1. SnGe10Si (P3m1), neutral Ge-on-Sn antisite, 48-atom cell: LC-ωPBE calculated widest gap in the density of states around E_F 4.475 eV, calculated occupied-unoccupied gap 4.475 eV
2. InGaO3 II: HISS calculated widest gap in the density of states around E_F 4.567 eV, calculated occupied-unoccupied gap 4.567 eV [measured: InGaO3 (β-Ga2O3 type, C2/m): band gap 3.3 eV (approximate)]
3. ilmenite NiTiO3 (R-3), substitutional P on the O site, substitution level 1/24: DFT (r2SCAN) (remark: not the ground state) calculated widest gap in the density of states around E_F 0.775 eV, calculated occupied-unoccupied gap 0.775 eV
4. Ga2O3 (P6_3/mmc): DD-PBE0 calculated widest gap in the density of states around E_F 4.401 eV, calculated occupied-unoccupied gap 4.401 eV [measured: Ga2O3 (monoclinic, C2/m): band gap 4.9 eV]
5. Sr2Bi2O5 (Pnma), substitutional Sb on the Bi site (site 1 of 2), substitution level 1/8: DFT-PBEsol calculated widest gap in the density of states around E_F 2.091 eV, calculated occupied-unoccupied gap 2.091 eV
6. WMoS3Se (P-1): r²SCAN+D3(BJ) calculated widest gap in the density of states around E_F 0.931 eV, calculated occupied-unoccupied gap 0.931 eV
7. akimotoite (MgSiO3) (R-3): PBEsol+SOC calculated widest gap in the density of states around E_F 6.131 eV, calculated occupied-unoccupied gap 6.131 eV [measured: MgSiO3 (enstatite, Pbca): band gap 8.8 eV (300 K, normal-incidence specular reflectance)]
8. Zn2NI (Pnma): GW (G₀W₀@r²SCAN) calculated widest gap in the density of states around E_F 3.093 eV, calculated occupied-unoccupied gap 3.093 eV
9. 4H-SnS2 (P63mc), Pb substituting for Sn, 1 in 8: hybrid DFT (HSE06) calculated widest gap in the density of states around E_F 1.191 eV, calculated occupied-unoccupied gap 1.191 eV [measured: undoped SnS2 (4-layer polytype, P63mc): band gap 2.22 eV (optical absorption)]
10. Ba3HfTi2O9 (Amm2): DFT-PBEsol calculated widest gap in the density of states around E_F 2.546 eV, calculated occupied-unoccupied gap 2.546 eV
11. YbCd2Sb2 (P-3m1): hybrid DFT (HSE06) (remark: 4f levels left out) calculated widest gap in the density of states around E_F 0.706 eV, calculated occupied-unoccupied gap 0.706 eV
12. Na3MoCl6 (P-31c), Cr substituting for Mo, 1 in 4: r²SCAN+rVV10 calculated widest gap in the density of states around E_F 1.590 eV, calculated occupied-unoccupied gap 1.590 eV